First-principles data

Task: estimate the r²SCAN result for orthorhombic Rh3Ni3Fe2 (space group No. 47).
Answer: volume 12 Å³ per atom

Task: estimate the r²SCAN result for tetragonal Ni14NbHf (space group No. 123).
Answer: volume 11 Å³ per atom

Q: What does r²SCAN give for monoclinic Mo4Nd2TlLiO16 (space group No. 15)?
A: The volume is 14 Å³ per atom.
Experiment gives Mo4Nd2TlLiO16 (C2/c) a volume of 14.03 Å³/atom (diffraction).

Task: estimate the r²SCAN result for orthorhombic AlMn4Zr5 (space group No. 47).
Answer: volume 19 Å³ per atom

Task: estimate the r2SCAN+rVV10 result for C13H13N3O3 (space group P21).
Answer: volume 9 Å³ per atom

Q: What does r²SCAN give for orthorhombic RhCo2CaSi2 (space group No. 74)?
A: The volume is 14 Å³ per atom.

Task: estimate the r²SCAN result for tetragonal Al2Ba4NaB8O18Br3 (space group No. 102).
Answer: volume 14 Å³ per atom
Experimentally, it has a volume of 13.98 Å³/atom (296 K, diffraction).

Task: estimate the r²SCAN result for tetragonal Al2Rh3Sc (space group No. 123).
Answer: volume 14 Å³ per atom

Q: What does r2SCAN+U give for triclinic Co5Ba6O15 (space group No. 1)?
A: The volume is 14 Å³ per atom.

Task: estimate the r2SCAN+rVV10 result for triclinic C8H8N2O4 (space group No. 2).
Answer: volume 9 Å³ per atom
In experiments on it, the volume is 9.86 Å³/atom (298 K, diffraction).

Q: What does r²SCAN give for tetragonal Ga2Rh4FeMg (space group No. 123)?
A: The volume is 14 Å³ per atom.

Task: estimate the r2SCAN+rVV10 result for CsGaSe2-mC64 (space group C2/c).
Answer: volume 31 Å³ per atom

Q: What does r²SCAN give for rhombohedral Rh3Mg2Sb2 (space group No. 160)?
A: The volume is 17 Å³ per atom.

Q: What does r²SCAN give for tetragonal Ga2Ba4NaB8O18Br3 (space group No. 102)?
A: The volume is 14 Å³ per atom.

Q: What does r²SCAN give for trigonal In2Li7 (space group No. 164)?
A: The volume is 18 Å³ per atom.

Task: estimate the r²SCAN result for CrMnGaN (space group P-3m1).
Answer: volume 12 Å³ per atom

Task: estimate the r²SCAN result for Cr2Ni5Rh5 (space group C2/m).
Answer: volume 12 Å³ per atom

Task: estimate the r²SCAN result for tetragonal RhCoSc2 (space group No. 123).
Answer: volume 16 Å³ per atom

Task: estimate the r2SCAN+rVV10 result for monoclinic NpY2K3S6 (space group No. 12).
Answer: volume 26 Å³ per atom

Task: estimate the r²SCAN result for hexagonal YSiB (space group No. 187).
Answer: volume 15 Å³ per atom

Q: What does r²SCAN give for laurionite (lead hydroxychloride)?
A: The volume is 18 Å³ per atom.
In the lab, Pb(OH)Cl (Pnma) shows a volume of 17.33 Å³/atom (diffraction).

Task: estimate the r2SCAN+U result for monoclinic CuBi2CaBa2F14 (space group No. 15).
Answer: volume 16 Å³ per atom

Q: What does r²SCAN give for orthorhombic Pd6Ca2SiP (space group No. 59)?
A: The volume is 19 Å³ per atom.

Task: estimate the r²SCAN result for monoclinic zinc orthoborate (Zn3(BO3)2) (space group No. 15).
Answer: volume 11 Å³ per atom
As measured, it has a volume of 11.16 Å³/atom (diffraction).